First-principles data

| Formula | Space group | measured | Theory | Remark | Bulk modulus [GPa] |
|---|---|---|---|---|---|
| Mg-Au-Zn compound MgAu$_{2}$Zn$_{6}$ | C2/m, #12 | - | SevenNet-0 (machine-learned potential) | - | 71 |
| TaCo2Al5 | I4/mmm | - | MACE-MPA-0 (machine-learned potential) | - | 151 |
| titanium niobium gallium arsenide TiNbGa$_{2}$As$_{2}$ | P4mm, #99 | - | PET-OMAD-S (machine-learned potential) | - | 120 |
| Li$_{2}$S$_{2}$SeSi | Imm2, #44 | - | PET-OMAD-S (machine-learned potential) | - | 37 |
| Pd5AuBi4 | Immm | - | MACE-MPA-0 (machine-learned potential) | - | 85 |
| Au3Mg4 | I4/mmm | - | DFT (PBEsol) | - | 74 |
| strontium cobalt boride SrCo$_{3}$B | Imma, #74 | - | r2SCAN meta-GGA | - | 93 |
| Rh-Pt-Al compound RhPtAl$_{2}$ | P4/mmm, #123 | - | DFT (PBEsol) | - | 210 |
| sodium scandium sulfide NaScS$_{2}$ | P6$_{3}$/mmc, #194 | - | DFT-LDA | - | 61 |
| TiNbNi2Zn2 | P-3m1 | - | SevenNet-l3i5 (machine-learned potential) | - | 159 |
| gallium sulfide GaS$_{2}$ | P$\bar{1}$, #2 | - | PET-OMat-S+D3(BJ) (machine-learned potential) | doubtful: it relaxed to a cell whose proportions differ from the given one's by over 8% | 27 |
| cadmium manganese oxide CdMn$_{2}$O$_{4}$ | Imma, #74 | - | r2SCAN meta-GGA | - | 139 |
| Sc-In-Sn compound ScInSn | Cmcm, #63 | - | PET-MAD-S 1.6 (machine-learned potential) | - | 59 |
| strontium vanadium oxide Sr$_{2}$V$_{2}$O$_{7}$ | C2/m, #12 | - | PET-OMat-S (machine-learned potential) | - | 61 |
| TlSbF6 | R-3 | - | r2SCAN meta-GGA | - | 22 |
| Ti3Al | Pm-3n | Ti3Al (P63/mmc): bulk modulus = 113 GPa | PET-OMat-S (machine-learned potential) | - | 105 |